MoPt2Si3 [Pmc2_1] was studied in PBE, where its volume equals 15.0 Å³/atom. Experimentally, it has a volume of 14.57 Å³/atom (293 K, diffraction).

Cu2CdSnO4 [P-3m1] was studied in PBEsol, where its net moment equals 0.07 μB/atom.

Within PBEsol, LaMnBiO [P4/nmm] (under an applied pressure of 4 GPa) is found to have a net moment of 0.00 μB/atom.

α-alane (AlH3) (ε_[0001] = -2%, uniaxial) was studied in r²SCAN, where its volume equals 8.2 Å³/atom. Experimentally, unstrained AlH3 (Pnnm) has a volume of 9.52 Å³/atom (293 K, diffraction).

SnCdSeTe [Pmm2] was studied in PET-MAD-S 1.6 (machine-learned potential) (remark: without LO-TO splitting), where its top optical phonon equals 160 cm-1.

Within MACE-MPA-0 (machine-learned potential), InScO3 [P6_3/mmc] (under biaxial strain of -0.75% in the (0001) plane) is found to have an energy relative to the unstrained cell of 1.480 meV/atom and a mean in-plane stress, positive in tension of -2.437 GPa.

Within PET-OMat-S (machine-learned potential), ordered AlAs0.625Sb0.375 [Cm] (remark: without LO-TO splitting) is found to have a top optical phonon of 360 cm-1.

Li2PtC2 [P-3m1] (ε_[11-20] = +1%, uniaxial) was studied in SevenNet-0 (machine-learned potential), where its volume equals 14.3 Å³/atom.

Within LDA, V2Mo2O11 [R-3m] (ε_[0001] = -1.5%, uniaxial) is found to have a calculated smallest direct gap of 0.628 eV.

GeSi2 [P-3m1] (+2% biaxial strain in the (0001) plane) was studied in PBEsol, where its lowest optical phonon at the zone centre (negative if imaginary) equals 66.04 cm⁻¹.

Ag2CO3 [P-1] was studied in PET-OMat-S (machine-learned potential), where its volume equals 14.6 Å³/atom. In the lab, Ag2CO3 (P21/m) shows a volume of 12.57 Å³/atom (diffraction).

Within PET-MAD-S 1.6 (machine-learned potential), Pd3Pb2S2 [R-3m] (-2% uniaxial strain along [11-20]) is found to have an energy relative to the unstrained cell of 1.435 meV/atom and a uniaxial stress, positive in tension of -1.030 GPa.

Within PBE, HfTiVN3 [P3m1] (+1.6% biaxial strain in the (11-20) plane, other dimensions held) (remark: doubtful) is found to have a mean distance to the nearest neighbour of 2.157 Å, a shortest distance from V to its first shell of neighbours of 2.121 Å and a longest distance from V to its first shell of neighbours of 2.180 Å.

Ba2AlTaO6 [Fm-3m] (input cell with Fm-3m symmetry) was studied in LDA, where its Poisson's ratio (Hill average) equals 0.254, its longitudinal speed of sound in a polycrystal equals 6.604 km/s, its transverse speed of sound in a polycrystal equals 3.794 km/s and its elastic Debye temperature equals 543.9 K.

Within PET-OMat-S (machine-learned potential), TeO2 [P4_32_12] (+1.6% biaxial strain in (001), no Poisson relaxation) is found to have an energy relative to the unstrained cell of 1.684 meV/atom and a mean in-plane stress, positive in tension of 0.991 GPa.

Within PBE, 2H-CuAlO2 (remark: without LO-TO splitting) is found to have a top optical phonon of 812 cm-1. Experimentally, CuAlO2 (rhombohedral delafossite, R-3m) has a highest zone-centre phonon of 767.2 cm⁻¹ (Raman spectroscopy).

Within PBEsol, BaS [P6_3/mmc] (ε_[1-100] = +2.4%, uniaxial) is found to have a lowest optical phonon at the zone centre (negative if imaginary) of 46.09 cm⁻¹.

ordered Ba0.5Sr0.5HfO3 [R3m] (constrained to the BaSrTi2O6 lattice) was studied in PBEsol, where its hole mass (harmonic mean over directions) equals 0.548 m_e.

Within PBEsol, Cr2CGe MAX phase [P63/mmc] is found to have a density of states within about 0.2 eV of the Fermi level of 0.977 states/eV per atom and a largest spin moment on one atom of 0.000 μB.

Within PBEsol, NiFe [Pmmn] is found to have a volume of 10.8 Å³/atom. In experiments on NiFe (P4/mmm), the volume is 11.49 Å³/atom (diffraction).

Within PBE+U, KFeGe3O8 [P-1] is found to have a lattice constant a of 7.717 Å, a lattice constant b of 8.017 Å and a lattice constant c of 8.524 Å.

AlSb [Cmcm] was studied in r2SCAN+D3(BJ) (remark: doubtful: it includes the strain energy of another functional's geometry), where its energy relative to the zinc blende structure equals 255.9 meV/atom.

CaF2-type CoSi2 (under an applied pressure of 3 GPa) was studied in LDA, where its volume equals 12.1 Å³/atom. Experimentally, CoSi2 (Fm-3m) at ambient pressure has a volume of 12.87 Å³/atom (diffraction).

Within PBEsol, Zn2InPO2 [I4/mmm] is found to have a volume of 14.7 Å³/atom.